α-magnesium antimonide | GGA-PBEsol | a 4.555 angstrom | lattice constant c 7.182 angstrom | crystal density 4.071 g/cm3 | mean nearest-neighbor separation 2.877 angstrom; vs experimental value: a = 4.57, c = 7.22 Å, density = 4.09 g/cm³
B2 CoFe (Pm-3m, No. 221) | GGA-PBEsol | a 2.799 angstrom | crystal density 8.692 g/cm3 | mean nearest-neighbor separation 2.424 angstrom | minimum nearest-neighbour distance for Co 2.424 angstrom; vs experimental value: a = 2.857 Å (CsCl type), density = 8.2 g/cm³ (wairauite)
Ta2Nb2MoWN6 (P-6) | GGA-PBE | a 5.199 angstrom | lattice constant c 5.816 angstrom | crystal density 11.12 g/cm3 | mean nearest-neighbor separation 2.075 angstrom
KH2PO3S (Cm, No. 8), -0.5% biaxial strain in the (010) plane | GGA-PBEsol | a 6.457 angstrom | unit cell dimension b 6.273 angstrom | lattice constant c 5.877 angstrom | crystal density 2.249 g/cm3 | mean nearest-neighbor separation 1.501 angstrom | shortest bond length from P to its first coordination sphere 1.556 angstrom; vs experimental value: KH2PO3S (Cm): a = 6.549, b = 6.317, c = 5.894 Å (293 K, X-ray diffraction, on the paper's own axes)
monoclinic tungsten diphosphide, +0.8% uniaxial strain along [010] | GGA-PBEsol | a 8.463 angstrom | unit cell dimension b 3.176 angstrom | lattice constant c 7.439 angstrom | crystal density 9.357 g/cm3 | mean nearest-neighbor separation 2.382 angstrom | shortest bond length from P to its first coordination sphere 2.193 angstrom; vs experimental value: WP2 (alpha, monoclinic OsGe2-type, C2/m): a = 8.49, b = 3.162, c = 7.456 Å (single crystal, single-crystal X-ray diffraction, on the paper's own axes); unstrained WP2 (α, C2/m): density = 9.3 g/cm³
CaCdCl4, sheet, -3% uniaxial strain in its plane, at right angles to a shortest lattice vector | GGA-PBE | a 4.044 angstrom | unit cell dimension b 6.699 angstrom | mean nearest-neighbor separation 2.675 angstrom | out-of-plane distance between the outermost atoms 2.926 angstrom | shortest bond length from Cl to its first coordination sphere 2.640 angstrom | largest Cl–ligand distance in the first coordination shell 2.749 angstrom
W2Mo2Se3Te5 (P3m1, No. 156), +1.6% biaxial strain in the (0001) plane | rev-vdW-DF2 | a 3.503 angstrom | lattice constant c 27.15 angstrom | crystal density 8.258 g/cm3 | mean nearest-neighbor separation 2.670 angstrom | shortest bond length from W to its first coordination sphere 2.730 angstrom | largest W–ligand distance in the first coordination shell 2.732 angstrom
SnZn3Te4 (P4/mmm), at 4 GPa | r2SCAN meta-GGA | a 4.107 angstrom | lattice constant c 11.44 angstrom | crystal density 7.103 g/cm3 | mean nearest-neighbor separation 2.794 angstrom | shortest bond length from Zn to its first coordination sphere 2.747 angstrom | largest Zn–ligand distance in the first coordination shell 2.951 angstrom
Mo3ReS8 (Imm2, No. 44), -1.5% biaxial strain in the (010) plane | PBE+D3(BJ) | a 3.086 angstrom | unit cell dimension b 24.26 angstrom | lattice constant c 5.371 angstrom | crystal density 6.033 g/cm3 | mean nearest-neighbor separation 2.386 angstrom | shortest bond length from Re to its first coordination sphere 2.372 angstrom
CdSnO2 (P4/nmm, No. 129), at 0.5 GPa | rVV10 | a 4.084 angstrom | lattice constant c 8.053 angstrom | crystal density 6.506 g/cm3 | mean nearest-neighbor separation 2.252 angstrom | shortest bond length from O to its first coordination sphere 2.232 angstrom | largest O–ligand distance in the first coordination shell 2.311 angstrom
Fe5Co8C4 (Cmmm, No. 65) | GGA-PBE | a 7.797 angstrom | unit cell dimension b 16.23 angstrom | lattice constant c 2.612 angstrom
KHgSb (P63/mmc), -1.5% uniaxial strain along [1-100] | GGA-PBEsol | a 4.758 angstrom | lattice constant c 10.18 angstrom | crystal density 5.946 g/cm3 | mean nearest-neighbor separation 3.081 angstrom | shortest bond length from Sb to its first coordination sphere 2.762 angstrom | largest Sb–ligand distance in the first coordination shell 2.766 angstrom; vs experimental value: unstrained KHgSb (P63/mmc): a = 4.78, c = 10.22 Å (powder diffraction)
WMo3S8 (Pmm2, No. 25), at 4.5 GPa | PBE+D3(BJ) | a 3.113 angstrom | unit cell dimension b 11.60 angstrom | lattice constant c 5.392 angstrom | crystal density 6.213 g/cm3 | mean nearest-neighbor separation 2.386 angstrom | shortest bond length from S to its first coordination sphere 2.384 angstrom
In3GaP4 (Cm) | GGA-PBE | a 15.32 angstrom | unit cell dimension b 4.123 angstrom | lattice constant c 7.149 angstrom | crystal density 4.469 g/cm3 | mean nearest-neighbor separation 2.485 angstrom | conventional unit-cell parameter β 117.7 degrees
MoHf2C3 (P63mc, No. 186), +3% uniaxial strain along [11-20] | GGA-PBEsol | a 3.528 angstrom | lattice constant c 15.50 angstrom | crystal density 9.475 g/cm3 | mean nearest-neighbor separation 2.053 angstrom | shortest bond length from Hf to its first coordination sphere 2.120 angstrom | largest Hf–ligand distance in the first coordination shell 2.293 angstrom
Ti2WMoTe8 (P-6m2, No. 187), +1.6% uniaxial strain along [1-100] | rev-vdW-DF2 | a 3.677 angstrom | lattice constant c 27.48 angstrom | crystal density 7.283 g/cm3 | mean nearest-neighbor separation 2.763 angstrom | shortest bond length from Ti to its first coordination sphere 2.771 angstrom | largest Ti–ligand distance in the first coordination shell 2.774 angstrom
BaGa2As2 (P21/c, No. 14) | GGA-PBEsol | a 7.449 angstrom | unit cell dimension b 9.871 angstrom | lattice constant c 7.638 angstrom | crystal density 5.594 g/cm3 | mean nearest-neighbor separation 2.663 angstrom | conventional unit-cell parameter β 115.6 degrees; vs experimental value: a = 7.495 Å (single crystal, single-crystal X-ray diffraction, on the paper's own axes); BaGa2As2 (phase not stated): density = 5.53 g/cm³ (200 K, calculated from X-ray cell)
SiGe (P-3m1) | GGA-PBEsol | a 3.923 angstrom | lattice constant c 12.86 angstrom | crystal density 3.904 g/cm3 | mean nearest-neighbor separation 2.387 angstrom | shortest bond length from Ge to its first coordination sphere 2.402 angstrom | largest Ge–ligand distance in the first coordination shell 2.458 angstrom
CuPt-ordered Ga2AsSb (R3m, No. 160), -1% uniaxial strain along [1-100] | GGA-PBE | a 4.208 angstrom | lattice constant c 20.79 angstrom | crystal density 5.219 g/cm3 | mean nearest-neighbor separation 2.537 angstrom | shortest bond length from Ga to its first coordination sphere 2.488 angstrom | largest Ga–ligand distance in the first coordination shell 2.690 angstrom
SiSbI (P3m1, No. 156) | rev-vdW-DF2 | a 4.032 angstrom | lattice constant c 6.133 angstrom | crystal density 5.321 g/cm3 | mean nearest-neighbor separation 2.819 angstrom
Ge2Sb2Se2Te3 (Cm, No. 8), +1% uniaxial strain along [100] | r2SCAN meta-GGA | a 13.65 angstrom | unit cell dimension b 5.910 angstrom | lattice constant c 9.686 angstrom | crystal density 5.582 g/cm3 | mean nearest-neighbor separation 2.712 angstrom | shortest bond length from Sb to its first coordination sphere 2.711 angstrom
InPbTe (R-3m, No. 166) | rev-vdW-DF2 | a 4.541 angstrom | lattice constant c 38.63 angstrom | crystal density 6.494 g/cm3 | mean nearest-neighbor separation 2.925 angstrom
Zr3N2O3 (Cmc21, No. 36), +2.25% biaxial strain in the (001) plane | GGA-PBEsol | a 4.041 angstrom | unit cell dimension b 10.93 angstrom | lattice constant c 10.55 angstrom | crystal density 4.985 g/cm3 | mean nearest-neighbor separation 2.095 angstrom | shortest bond length from Zr to its first coordination sphere 2.039 angstrom
CoC2N2S2, sheet | DFT-LDA | a 3.448 angstrom | unit cell dimension b 10.11 angstrom | mean nearest-neighbor separation 1.396 angstrom | out-of-plane distance between the outermost atoms 2.838 angstrom
21R-silicon carbide, +0.75% uniaxial strain along [0001] | GGA-PBEsol | a 3.079 angstrom | lattice constant c 53.29 angstrom | crystal density 3.196 g/cm3 | mean nearest-neighbor separation 1.888 angstrom | shortest bond length from C to its first coordination sphere 1.887 angstrom | largest C–ligand distance in the first coordination shell 1.905 angstrom; vs experimental value: unstrained SiC (21R (ccchcch stacking), R3m): a = 3.073, c = 52.78 Å (hexagonal axes); unstrained SiC (4H, P63mc): density = 3.211 g/cm³
Na2CdPbO4 (I-4m2, No. 119), at 3 GPa | GGA-PBEsol | a 4.610 angstrom | lattice constant c 9.460 angstrom | crystal density 7.098 g/cm3 | mean nearest-neighbor separation 2.215 angstrom
Al5InGa2Sb2As6 (Pm, No. 6), -2% uniaxial strain along [010] | GGA-PBEsol | a 5.884 angstrom | unit cell dimension b 4.057 angstrom | lattice constant c 16.57 angstrom | crystal density 4.544 g/cm3 | mean nearest-neighbor separation 2.489 angstrom | shortest bond length from In to its first coordination sphere 2.591 angstrom
Ta2Mo2O11 (R-3m, No. 166), +2.25% uniaxial strain along [11-20] | PBE+D3(BJ) | a 5.674 angstrom | lattice constant c 24.97 angstrom | crystal density 5.144 g/cm3 | mean nearest-neighbor separation 1.816 angstrom | shortest bond length from Ta to its first coordination sphere 1.918 angstrom | largest Ta–ligand distance in the first coordination shell 2.058 angstrom; vs experimental value: unstrained Ta2Mo2O11 (R-3m): a = 5.625, c = 25.151 Å (296 K, powder X-ray diffraction)
Sc2Cd3SnO8 (Cm, No. 8) | r2SCAN meta-GGA | a 18.43 angstrom | unit cell dimension b 3.363 angstrom | lattice constant c 6.381 angstrom | crystal density 5.726 g/cm3 | mean nearest-neighbor separation 2.085 angstrom | conventional unit-cell parameter β 98.82 degrees
zinc-blende boron phosphide, -4.5% uniaxial strain along [111] | GGA-PBEsol | a 4.470 angstrom | crystal density 3.113 g/cm3 | mean nearest-neighbor separation 1.899 angstrom | shortest bond length from P to its first coordination sphere 1.899 angstrom | largest P–ligand distance in the first coordination shell 1.948 angstrom | mean lateral strain ε_lat 0.500 %; vs experimental value: unstrained BP (cubic, F-43m): density = 2.97 g/cm³ (theoretical density); unstrained BP (zinc blende, F-43m): a = 4.55 Å
Ge3Si3N8 (R3, No. 146), +0.75% biaxial strain in the (0001) plane | GGA-PBE | a 9.511 angstrom | lattice constant c 5.777 angstrom | crystal density 4.559 g/cm3 | mean nearest-neighbor separation 1.781 angstrom | shortest bond length from Ge to its first coordination sphere 1.832 angstrom | largest Ge–ligand distance in the first coordination shell 1.880 angstrom
RhAuPb4 (I422) | GGA-PBEsol | a 6.957 angstrom | lattice constant c 5.788 angstrom | crystal density 13.38 g/cm3 | mean nearest-neighbor separation 2.956 angstrom